Computed values

When Zr2PbSi (Pmn21) is calculated with MACE-MPA-0 (machine-learned potential), the formation energy is -0.4 eV per atom.

When Ni2GeSi (P21) is calculated with r2SCAN, the formation energy is -0.2 eV per atom.

When the L21 LuAu2In(110) surface (thickness t = 4.9 Å) is calculated with CHGNet 0.3.0 (machine-learned potential), the surface formation energy is 0.4 J m-2.

When the Sn2CGe(100) surface (Pmn21) (thickness t = 3.9 Å) is calculated with PBEsol, the surface formation energy is 0.7 J m-2.

We ran LDA on a neutral Te-on-Mo antisite defect in MoNbTe4 (P-6m2) (24-atom cell, chemical potentials of the pure elements) (remark: doubtful: it includes the strain energy of another functional's geometry) and found that its ΔE_f is 3.4 eV.

When the (101) surface of PtS (P42/mmc) (9.0 Å film) is calculated with SevenNet-l3i5 (machine-learned potential), the surface formation energy is 0.7 J m-2.

We ran PBEsol on ordered Cd0.75Hg0.25Se0.5Te0.5 (P3m1) and found that its computed E_LUMO − E_HOMO is 0.000 eV.

We ran PBEsol on In6SbAs5 (P31m) and found that its mixing energy relative to InSb and InAs in the P63mc structure is 6.589 meV per atom.

We ran HSE06 on tetragonal BaTiO3 (P4mm) and found that its computed largest energy gap near the Fermi level is 3.320 eV and its computed E_LUMO − E_HOMO is 3.320 eV. Experiment gives it a band gap of 3.2 eV (tetragonal, approximate).

We ran PBEsol on the h-MgO(0001) surface (P63/mmc) (thickness t = 6.3 Å) and found that its computed minimum direct energy gap is 3.520 eV. As measured, bulk MgO (rock-salt, Fm-3m) has a band gap of 7.8 eV (approximate).

We ran PBEsol on the (11-20) surface of MgBC (P-6m2) (8.5 Å film) and found that its surface formation energy is 1.8 J m-2.

When the diamond cubic Si(001) surface (Fd-3m) (H-terminated 10.9 Å slab) is calculated with PBE, the E_vac − E_CBM is 3.8 eV.

When Ag substituting for Si (site 2 of 3) in SiO2 (C2) (1 of 8 replaced) is calculated with r2SCAN+D4, the computed largest energy gap near the Fermi level is 3.865 eV and the computed E_LUMO − E_HOMO is 0.211 eV. Experiment gives undoped SiO2 (quartz, P3121) a band gap of 9.0 eV (approximate).

We ran HSE06@PBE on the ordered Mg0.5Zn0.5Te(11-20) surface (P3m1) (thickness t = 6.6 Å) and found that its computed minimum direct energy gap is 3.156 eV.

We ran PBE0@PBE on the zinc-blende GaN(110) surface (thickness t = 7.9 Å) and found that its computed VBM–CBM gap is 3.6 eV. In the lab, bulk GaN (zincblende, F-43m) shows a band gap of 3.28 eV.

When MgAl2TiN4 (P-6m2) is calculated with PET-OMAD-S (machine-learned potential), the C44 is 122.7 GPa, the Γ-point frequency of the computational cell's topmost phonon branch is 763.5 1/cm, the VRH Poisson's ratio is 0.298, the longitudinal sound speed in the polycrystalline material is 9.311 km/s, the v_t (polycrystal) is 4.995 km/s and the elastic Debye temperature θ_D is 750.9 K.

We ran PBE0+D3(BJ) on ordered Sr3Al0.5Ga0.5N3 (P-6) and found that its computed largest energy gap near the Fermi level is 2.090 eV and its computed E_LUMO − E_HOMO is 2.090 eV.

We ran PBE+D3(BJ) on MgSiN2 (R3m) and found that its C44 is 55.31 GPa.

We ran r2SCAN on AlB2-type TiB2 (P6/mmm) and found that its lattice parameter a is 3.025 Å and its unit-cell parameter c is 3.223 Å. Measurements on it find a = 3.03, c = 3.23 Å.

We ran PBE on TaNbC2 (P4/mmm) and found that its mixing energy relative to TaC and NbC in the Fm-3m structure is -0.613 meV per atom.

When the thortveitite-type Mg2As2O7(110) surface (C2/m) (thickness t = 5.2 Å) is calculated with PBE+D3, the E_vac − E_VBM is 7.3 eV.

We ran mBJ on Ge substituting for Ga (site 5 of 6) in Ga6P5As (Pm) (doped with 8.33% germanium) and found that its computed largest energy gap near the Fermi level is 1.330 eV and its computed E_LUMO − E_HOMO is 0.000 eV.

We ran PBE+D3(BJ) on ordered Ta0.75Nb0.25S2 (C2/m) and found that its lattice parameter a is 23.86 Å, its unit-cell edge length b is 3.329 Å and its unit-cell parameter c is 5.762 Å.

We ran PET-OMat-S (machine-learned potential) on a neutral missing As atom (site 2 of 6) in InAl5As6 (P1) (24-atom cell, chemical potentials of the pure elements) and found that its ΔE_f is 2.4 eV.

When Cd substituting for Ga in GaBP2 (P-4m2) (1 of 8 replaced) is calculated with RPBE (remark: doubtful: it includes the strain energy of another functional's geometry), the substitutional energy is 1.5 eV.

When the wurtzite GaAs(10-10) surface (P63mc) (thickness t = 6.9 Å) is calculated with PBEsol, the average nearest-neighbor distance is 2.421 Å, the geometric slab thickness excluding atomic radii is 5.192 Å and the separation of the closest pair of atoms is 2.384 Å.

When In2AlGaO6 (R3) is calculated with PBEsol, the static dielectric constant ε_0 is 14.

When Zn substituting for Mg in MgRuSn4 (I4/mcm) (1 of 4 replaced) is calculated with PET-MAD-S 1.6 (machine-learned potential), the substitutional energy is 0.7 eV.

We ran PBEsol on the ordered Mg0.5Zn0.5O(11-20) surface (P3m1) (thickness t = 8.2 Å) and found that its E_vac − E_VBM is 5.8 eV.

We ran PBE+D3(BJ) on Sn2SiGe3 (Cm) and found that its mean density of states in a window of roughly ±0.4 eV centred on E_F is 0.084 states/eV per atom and its mixing energy relative to SnSi2 and SnGe2 in the Cm structure is 4.223 meV per atom.

We ran PBE on a neutral Ge self-interstitial in ordered Si0.5Ge0.5 (P1) (supercell size: 48 atoms) and found that its computed largest energy gap near the Fermi level is 0.432 eV and its computed E_LUMO − E_HOMO is 0.000 eV. Experimentally, Si0.5Ge0.5 (alloy, amorphous) has an optical gap of 1.45 eV (film, hydrogenated a-Si,Ge:H, about 50 at.% Ge, glow discharge, Tauc plot).

When the orthorhombic InS(001) surface (thickness t = 7.9 Å) is calculated with r2SCAN+D4, the E_vac − E_CBM is 4.1 eV.